Simulation summary

- HfSc2Te4 (Cmmm): hybrid DFT (HSE06) (remark: without LO-TO splitting) maximum zone-center phonon frequency (no LO-TO splitting) 235 cm⁻¹
- CV2 (P-3m1), -1.2% axial strain in the [11-20] direction: DFT-PBEsol (remark: without LO-TO splitting) maximum zone-center phonon frequency (no LO-TO splitting) 716 cm⁻¹
- ordered In0.5Ga0.5S0.75Se0.25 (Cm): r²SCAN+rVV10 (remark: without LO-TO splitting) maximum zone-center phonon frequency (no LO-TO splitting) 338 cm⁻¹
- Rb2TiBr6 (rubidium hexabromotitanate(IV)) (I4/m): DFT-PBEsol (remark: without LO-TO splitting) maximum zone-center phonon frequency (no LO-TO splitting) 248 cm⁻¹
- ClBr (P2_1/c): rVV10 (remark: without LO-TO splitting) maximum zone-center phonon frequency (no LO-TO splitting) 332 cm⁻¹
- GaBaPO (P3m1): DFT-PBEsol (remark: without LO-TO splitting) maximum zone-center phonon frequency (no LO-TO splitting) 555 cm⁻¹
- La2NiAs2 (I4/mmm): DFT (LDA) (remark: without LO-TO splitting) maximum zone-center phonon frequency (no LO-TO splitting) 360 cm⁻¹
- ordered Ba0.25Ca0.75Te (P4/mmm): DFT-PBEsol (remark: without LO-TO splitting) maximum zone-center phonon frequency (no LO-TO splitting) 199 cm⁻¹
- PdPtLa2P2 (P-6m2), biaxially strained by -1% in the (0001) plane: DFT (r2SCAN) (remark: without LO-TO splitting) maximum zone-center phonon frequency (no LO-TO splitting) 289 cm⁻¹
- AlSb (aluminum antimonide) (F-43m), biaxially strained by +1.5% in the (110) plane: DFT-PBEsol (remark: without LO-TO splitting) maximum zone-center phonon frequency (no LO-TO splitting) 307 cm⁻¹ [measured: unstrained AlSb (F-43m): highest zone-centre phonon = 319 cm⁻¹ (infrared reststrahlen reflectivity)]
- Fr2BaCl4 (I4/mmm), on the lattice of Fr2PbCl4: HISS (remark: without LO-TO splitting) maximum zone-center phonon frequency (no LO-TO splitting) 305 cm⁻¹
- chalcopyrite silver indium telluride, +2.25% axial strain in the [110] direction: hybrid DFT (HSE06) (remark: without LO-TO splitting) maximum zone-center phonon frequency (no LO-TO splitting) 165 cm⁻¹ [measured: unstrained AgInTe2 (I-42d): highest zone-centre phonon = 168 cm⁻¹ (far-infrared reflectivity)]
- Hg2Cd5S6Se (Imm2), under uniaxial strain of +2% in the [100] direction, other dimensions fixed: DFT-PBEsol (remark: without LO-TO splitting) maximum zone-center phonon frequency (no LO-TO splitting) 274 cm⁻¹
- GaPtV2 (P4/mmm): DFT-PBEsol (remark: without LO-TO splitting) maximum zone-center phonon frequency (no LO-TO splitting) 280 cm⁻¹
- AlCu2Pt (I-4m2), at the lattice parameters of PtNi2Al: DFT (r2SCAN) (remark: without LO-TO splitting) maximum zone-center phonon frequency (no LO-TO splitting) 323 cm⁻¹
- ordered CsO4I0.5Br0.5 (I-4m2), biaxially strained by +1% in the (001) plane: DFT-PBEsol (remark: without LO-TO splitting) maximum zone-center phonon frequency (no LO-TO splitting) 867 cm⁻¹